Computed values

Within DFT-PBE, CaLaSn intermetallic (P63/mmc, hexagonal) is found to have a N(E) within ~0.4 eV of EF of 0.759 states/eV per atom. S_N (site 3 of 5) in tungsten molybdenum nitride W4MoN5 (Amm2, orthorhombic) (20% S) was studied in DFT-PBEsol, where its N(E) within ~0.4 eV of EF equals 0.509 states/eV per atom. A neutral Si vacancy in fluorite-type CoSi2 (Fm-3m) (24-atom cell) was studied in DFT (LDA), where its N(E) within ~0.4 eV of EF equals 0.432 states/eV per atom. Within DFT-r2SCAN, Li4BaNaSi2 (Pmm2) (remark: doubtful) is found to have a N(E) within ~0.4 eV of EF of 0.413 states/eV per atom. Within DFT-PBEsol, Zr_W in WMo2 intermetallic (P-3m1, trigonal) (25% Zr) is found to have a N(E) within ~0.4 eV of EF of 0.534 states/eV per atom. When Co3Sn2S2 (R-3m) is measured, the ordered moment is 0.28 μB (for Co, roughly, at 8 K, by neutron diffraction, on co-aligned single crystals). Within DFT-PBEsol, Co3Sn2S2 (R-3m) is found to have a N(E) within ~0.4 eV of EF of 0.529 states/eV per atom, a spin polarisation of the electronic states near the Fermi level of 18.07 % and a largest local spin magnetic moment μ_spin of 0.324 μ_B. Within DFT-PBE, Y substituting for Hf (site 3 of 3) in Hf2TaNbC4 (C2/m) (25% Y) is found to have a N(E) within ~0.4 eV of EF of 0.280 states/eV per atom. Nb_Ta in WTaS3Se (P3m1, trigonal) (11.1% Nb) was studied in PBE+D3(BJ) (remark: doubtful: the cells may differ in a second way, such as a distortion that only some of them made, so their differences needn't come from the stated change), where its N(E) within ~0.4 eV of EF equals 0.322 states/eV per atom. Within DFT-PBE, Au_Co in cobalt nickel boride CoNiB2 (Amm2, orthorhombic) (25% Au) is found to have a N(E) within ~0.4 eV of EF of 0.401 states/eV per atom. Within TPSS, Pt5Pd3 (P2/m) (remark: doubtful) is found to have a N(E) within ~0.4 eV of EF of 1.467 states/eV per atom. Within LAK, Ta substituting for Zr (next to 6 N) in Hf3Zr2C2N3 (R3m) (25% Ta) is found to have a N(E) within ~0.4 eV of EF of 0.231 states/eV per atom. the titanium molybdenum nitride Ti3MoN2 (Imm2, orthorhombic) (under -3% of biaxial strain in the (001) plane ({001} on the underlying tetragonal axes)) was studied in DFT-r2SCAN, where its N(E) within ~0.4 eV of EF equals 0.615 states/eV per atom. Within MS2, Mo3Ti3C4Si2 (P3m1, trigonal) is found to have a N(E) within ~0.4 eV of EF of 0.478 states/eV per atom. the titanium niobium vanadium silicide Ti2NbVSi8 (Pmm2, orthorhombic) was studied in DFT-PBE, where its N(E) within ~0.4 eV of EF equals 0.442 states/eV per atom. Within SCAN, neutral Li_i in Sn2SiC (R3m, rhombohedral) (28-atom cell) is found to have a N(E) within ~0.4 eV of EF of 0.230 states/eV per atom. Neutral Cs_i in vacancy-ordered double perovskite MoCs2Cl6 (36-atom cell) was studied in DFT-PBEsol (remark: doubtful), where its N(E) within ~0.4 eV of EF equals 0.351 states/eV per atom and its spin polarisation of the electronic states near the Fermi level equals 99.76 %.